First-principles data

InGaSTe [Pm] / MACE-MPA-0 (machine-learned potential) / bulk modulus B0: 23 GPa
WMoCO [P3m1, trigonal] / PET-OMAD-S (machine-learned potential) / atomic volume: 12 Å^3/atom
O'3-sodium nickel oxide [C2/m, monoclinic] / PBE+U / atomic volume: 10 Å^3/atom [lab value: volume 9.98 Å³/atom (diffraction)]
CaBaZr2O6 (calcium barium zirconium oxide) [Amm2, orthorhombic] / WC (remark: doubtful: it includes the strain energy of another functional's geometry) / total-energy difference E − E_P4/mmm: -34.79 meV atom⁻¹
Zr3LaSrLiO9 [P3m1, trigonal] / PBE / crystal density: 4.966 g/cm³ / average distance from each atom to its closest neighbor: 2.108 Å / a-axis length: 5.852 Å / c-axis lattice parameter: 7.343 Å / mean bond length between the Zr site and its 6 nearest neighbours: 2.100 Å
intermetallic Fe2Co2PdNi [P4/mmm, tetragonal] / AM05 / net magnetization: 1.7 μB/atom
zinc selenide [P6_3mc, hexagonal], with the lattice vectors of ZnS / MACE-MPA-0 (machine-learned potential) / bulk modulus B0: 111 GPa [lab value: unstrained ZnSe (zincblende, F-43m): bulk modulus 64.7 GPa (low-temperature limit)]
sodium hydrosulfide [P2_1/m, monoclinic] / PBEsol+D3 / atomic volume: 16 Å^3/atom
Ti2CN [P4/mmm, tetragonal], with the lattice vectors of Zr2CN / PBE / single-crystal elastic constant C13: 52.95 GPa / single-crystal elastic constant C33: 122.2 GPa / single-crystal elastic constant C44: 138.8 GPa / Drude ħω_p (rms average over x, y and z): 4.683 eV / ωp (basal plane): 4.578 eV / free-carrier plasma energy in the c direction: 4.888 eV
BaSrHfTiO6 [Pmmm], +2% biaxial strain in the (100) plane, other dimensions held / PBE / computed band-gap energy: 2.3 eV
Li3NO4 [Pnma] / PBE / lowest optical phonon frequency at Γ (imaginary shown as negative): 97.63 cm^-1
ZrSi2O6 [C2] / PBEsol / mean bond length between the Zr site and its 4 nearest neighbours: 1.949 Å
chalcopyrite silver indium selenide, +1% biaxial strain parallel to (001) / LDA (remark: without LO-TO splitting) / maximum zone-center phonon frequency (no LO-TO splitting): 211 cm^-1 [lab value: unstrained AgInSe2 (I-42d): highest zone-centre phonon 219 cm⁻¹ (single crystal, polarised far-infrared reflectivity at room temperature)]
SnGe3Se3Te [Pm, monoclinic] / rev-vdW-DF2 / computed band-gap energy: 0.3 eV
MnMoSi2 (manganese molybdenum silicide) [P2_1, monoclinic] / revPBE (remark: doubtful: it includes the strain energy of another functional's geometry) / enthalpy of formation: -0.3 eV/atom
CrNbS4 [P-6m2] / r2SCAN+rVV10 (remark: doubtful) / near-Fermi-level density of states (DOS, window half-width ≈ 0.2 eV): 0.443 states/eV per atom
intermetallic LaAuSn [P6_3mc, hexagonal] / MACE-MPA-0 (machine-learned potential) / atomic volume: 26 Å^3/atom
CaFe2Te4 (calcium iron telluride) [Imma, orthorhombic] / MACE-MPA-0 (machine-learned potential) (remark: doubtful: it relaxed to a cell whose proportions differ from the given one's by over 8%) / bulk modulus B0: 39 GPa
VNbCSi [R3m], -1% biaxial strain in the (0001) plane / LDA / near-Fermi-level density of states (DOS, window half-width ≈ 0.2 eV): 0.934 states/eV per atom / mean Fermi speed: 3.352 10⁵ m/s
TiHf2NbO8 (titanium hafnium niobium oxide) [Pmmm, orthorhombic], (100) in-plane biaxial strain of +2.4%, no out-of-plane cell relaxation / PBEsol / net magnetization: 0.0 μB/atom
HfPt3S8 [C2/m] / LDA (remark: doubtful) / directionally averaged hole effective mass (harmonic mean): 0.951 mₑ
intermetallic Co2CuAl [P4/mmm, tetragonal] / PBE / lowest optical phonon frequency at Γ (imaginary shown as negative): 194.0 cm^-1
ordered Cd0.75Hg0.25S [P3m1, trigonal], with the lattice vectors of Cd3HgSe4 / r2SCAN (remark: without LO-TO splitting) / maximum zone-center phonon frequency (no LO-TO splitting): 247 cm^-1
LiBiTe2 (lithium bismuth telluride) [R-3m, rhombohedral] / PBE / single-crystal elastic constant C33: 44.80 GPa / single-crystal elastic constant C44: 16.08 GPa / Hill-averaged Poisson ratio: 0.256 / longitudinal sound velocity vl (polycrystalline): 2.864 km/s / transverse wave speed cT in a polycrystalline solid: 1.641 km/s / Debye temperature ΘD from the average sound velocity: 174.7 K
V2CO [R-3m, rhombohedral] / WC / near-Fermi-level density of states (DOS, window half-width ≈ 0.2 eV): 0.531 states/eV per atom / mean Fermi speed: 4.014 10⁵ m/s
MoNiP2 (molybdenum nickel phosphide) [P-3m1, trigonal] / PBEsol / near-Fermi-level density of states (DOS, window half-width ≈ 0.2 eV): 0.268 states/eV per atom
HfCrN (hafnium chromium nitride) [Cmmm, orthorhombic], applied [100]–[001] shear of +2.25% / PBEsol / net magnetization: 0.3 μB/atom
CrCsP2Se7 [C2, monoclinic], ε_[100] = +1%, uniaxial / PBEsol+U / net magnetization: 0.3 μB/atom
Zn3CdS3Se [P3m1, trigonal] / optB88-vdW / conduction-band effective mass: 0.12 mₑ
TaZrN2 (tantalum zirconium nitride) [P-6m2, hexagonal], with the lattice vectors of HfZrN2 / PBEsol / near-Fermi-level density of states (DOS, window half-width ≈ 0.2 eV): 0.452 states/eV per atom / Drude ħω_p (rms average over x, y and z): 4.938 eV / ωp (basal plane): 3.770 eV / free-carrier plasma energy in the c direction: 6.689 eV / direction-averaged ρλ: 9.632 10⁻¹⁶ Ω m² / in-plane ρ0 × λ (⊥ c): 16.36 10⁻¹⁶ Ω m²
TaMoN (tantalum molybdenum nitride) [P4/nmm, tetragonal] / r2SCAN+rVV10 / computed band-gap energy: 0.0 eV
TaWMo2C4 (tantalum tungsten molybdenum carbide) [P-6m2, hexagonal] / WC / atomic volume: 12 Å^3/atom